DFT results

* praseodymium gallium garnet (Ga5Pr3O12): the Hubbard-I limit (on PBEsol, with multiplets scaled to measurement) valence state of the f-block ion (Hubbard-I limit) 3